Computed values

| Crystal | Space group | System | experimental value | Theory | Remark | E_vac − E_CBM [eV] |
|---|---|---|---|---|---|---|
| PbSnSe2 | P4/nmm | (100) surface, 6.5 Å film | - | PBE | - | 3.98 |
| Zr2HfS6(11-20) | P-3m1, No. 164 | 9.4 Å thick layer | - | PBEsol | - | 5.07 |
| monoclinic gallium oxide(100) | - | 6.0 Å thick layer | electron affinity = 4 eV (single crystal, (100) face, photoemission spectroscopy) | PBEsol+D3(BJ) | - | 4.91 |
| AlInPSb(11-20) | R3m, No. 160 | 10.8 Å thick layer | - | PBE | - | 4.19 |
| LaSi2TaO8(100) | I-4m2, No. 119 | 3.4 Å thick layer | - | PBE0@PBE | - | 3.80 |
| Ga3P2As(010) | Imm2, No. 44 | 17.5 Å thick layer | - | LDA | - | 4.37 |
| WS2 | P63/mmc | sheet, 5 layers | WS2 (R3m): electron affinity = 3.62 eV (film, 1 layer, inverse photoemission with UPS) | HSE03 | - | 3.98 |
| zirconium germanate(001) | I41/a, No. 88 | 10.5 Å thick layer | - | PBE | - | 3.58 |
| Pb2SeTe | R-3m | (11-20) surface, 8.8 Å film | - | LDA | - | 4.12 |
| Al3BiAsSb | P3m1 | (11-20) surface, 8.6 Å film | - | PBEsol | - | 4.18 |
| GeBi2S2Te2(10-11) | R-3m, No. 166 | 10.6 Å thick layer | - | PBE | - | 4.65 |
| cadmium selenide | - | (110) surface slab, thickness ~13 Å, Te replacing the outermost Se atoms | - | HSE06@PBE | - | 4.20 |
| aluminum nitride(110) | F-43m, No. 216 | 13.8 Å thick layer | AlN (wurtzite, P63mc): electron affinity = 1.9 eV (298 K) | HSE06@PBE | - | 2.46 |
| alpha-bismuth selenide | - | two-dimensional (2D) nanosheet, 2-layer | - | vdW-DF | - | 5.03 |
| Cd2Mg3O5(010) | Immm, No. 71 | 8.9 Å thick layer | - | PBEsol | - | 3.47 |
| ScSbSe2Te | - | two-dimensional (2D) nanosheet | - | HSE06 | doubtful | 3.90 |
| AlBN2(010) | Pmc21, No. 26 | 15.1 Å thick layer | - | PBE | - | 3.10 |
| Zn2SrN2(11-20) | P-3m1, No. 164 | 3.6 Å thick layer | - | LDA | - | 3.01 |
| Ga3InP2As2(010) | Cm, No. 8 | 4.0 Å thick layer | - | PBEsol | - | 3.72 |
| BiSbTe3 | C2/m, No. 12 | two-dimensional (2D) nanosheet, 2-layer | - | HSE06 | - | 4.25 |
| monoclinic ZrO2 | P21/c | (001) surface, 5.2 Å film | ZrO2 (phase not stated): electron affinity = 2.5 eV | HSE06@PBE | - | 2.43 |
| SiGe(001) | Pmma, No. 51 | d_slab = 22.0 Å, hydrogen termination | - | LDA | - | 4.05 |
| GaInO2 | R3m, No. 160 | two-dimensional (2D) nanosheet, 2-layer | - | LDA | doubtful | 5.73 |
| zinc-blende ZnTe(110) | - | 12.7 Å thick layer | ZnTe (F-43m): electron affinity = 3.53 eV | PBE | - | 2.84 |
| HfSSe | C2/m | sheet, 3 layers | - | rev-vdW-DF2 | - | 5.38 |
| Ga2NAs(11-20) | R3m, No. 160 | 7.2 Å thick layer | - | PBE | - | 4.34 |
| PtZnO2 | P4/nmm | sheet, 3 layers | - | PBE | - | 5.07 |
| BiLaI6 | - | neutral La(Bi) defect in a sheet, 32-atom supercell | - | HSE06 | - | 3.44 |
| HgGeSe2(100) | Pmn21, No. 31 | 9.8 Å thick layer | - | PBEsol | - | 4.99 |
| GaCu2BSe4(100) | I-4, No. 82 | 13.3 Å thick layer | - | LDA | - | 5.17 |
| SiGeO4(100) | P21, No. 4 | 13.2 Å thick layer | - | PBEsol | - | 5.71 |
| rock-salt sodium chloride(110) | - | 5.9 Å thick layer | NaCl (Fm-3m): electron affinity = 0.5 eV (single crystal, from Ag vacuum threshold minus Ag contact barrier, internal photoemission threshold) | WC | - | 1.95 |